Simulation summary

1. trigonal AsNO in P3₂, trigonal: MS1 V/N 14 Å³ per atom
2. wurtzite BP in P63mc: PBEsol V/N 12 Å³ per atom [expt.: BP (F-43m): volume = 11.77 Å³/atom (diffraction)]
3. monoclinic Cd₂Ge₂PSbAs₂ in C2, monoclinic: MS0 V/N 26 Å³ per atom
4. monoclinic Au₂SiS₃ in Cc, monoclinic: PBEsol V/N 21 Å³ per atom
5. orthorhombic HgCdS₂ in Pmn2₁, orthorhombic: r2SCAN+D3(BJ) V/N 25 Å³ per atom
6. tetragonal Ag₂YLa in P4/mmm, tetragonal: PBEsol V/N 25 Å³ per atom
7. rhombohedral Al₂In₂As₃Sb in R3m, rhombohedral, +3% uniaxial strain along [1-100]: PET-OMat-S (machine-learned potential) V/N 28 Å³ per atom
8. tetragonal Ga₂Ru₂YC in P4/mmm, tetragonal: SevenNet-0 (machine-learned potential) V/N 16 Å³ per atom
9. tetragonal GaInSb₂ in P4̄m2, tetragonal, 2 + 2 superlattice: PET-OMAD-S+D3(BJ) (machine-learned potential) V/N 30 Å³ per atom
10. orthorhombic Ga₂MgGeN₄ in Pmm2, orthorhombic: r2SCAN V/N 12 Å³ per atom
11. wolframite TaInO₄ in P2/c, monoclinic: r2SCAN+D3(BJ)-ATM V/N 12 Å³ per atom [expt.: volume = 11.98 Å³/atom (diffraction)]
12. orthorhombic InLa₃Mg₂ in Cmmm, orthorhombic: optB88-vdW V/N 31 Å³ per atom
13. triclinic C₂ClNO in P1̄, triclinic, at 3 GPa: rVV10 V/N 14 Å³ per atom
14. rhombohedral AuPtLaAl in R3m, rhombohedral: r2SCAN V/N 22 Å³ per atom
15. tetragonal BaSeO₄ in I4₁/amd, tetragonal: r2SCAN+rVV10 V/N 17 Å³ per atom [expt.: BaSeO4 (Pnma): volume = 15.65 Å³/atom (diffraction)]
16. rhombohedral Ge₇Sb in R3m, rhombohedral: PBEsol V/N 20 Å³ per atom
17. monoclinic InTlCaBr₂Cl₂ in Cm, monoclinic: LDA (remark: doubtful: it relaxed to a cell whose proportions differ from the given one's by over 8%) V/N 27 Å³ per atom
18. trigonal WNbCrN₃ in P3m1, trigonal: TM (remark: not the ground state; doubtful) V/N 10 Å³ per atom
19. orthorhombic Ag₂CaGeS₄ in I222, orthorhombic: HSE06 V/N 22 Å³ per atom
20. orthorhombic CuAgSrSi₂ in F222, orthorhombic: PBEsol V/N 18 Å³ per atom
21. cubic SnAgSc in F4̄3m, cubic: OFR2 V/N 22 Å³ per atom [expt.: SnAgSc (P-62m): volume = 20.94 Å³/atom (293 K, diffraction)]
22. hexagonal TlIn₂RbSe₄ in P6̄m2, hexagonal, +1% biaxial strain in the (10-10) plane: SCAN+rVV10 V/N 28 Å³ per atom
23. trigonal Cu₂LaCaAs₂ in P3̄m1, trigonal: SevenNet-0 (machine-learned potential) V/N 21 Å³ per atom
24. triclinic In₂Al₃P₄Sb in P1, triclinic: PET-MAD-S 1.6 (machine-learned potential) V/N 24 Å³ per atom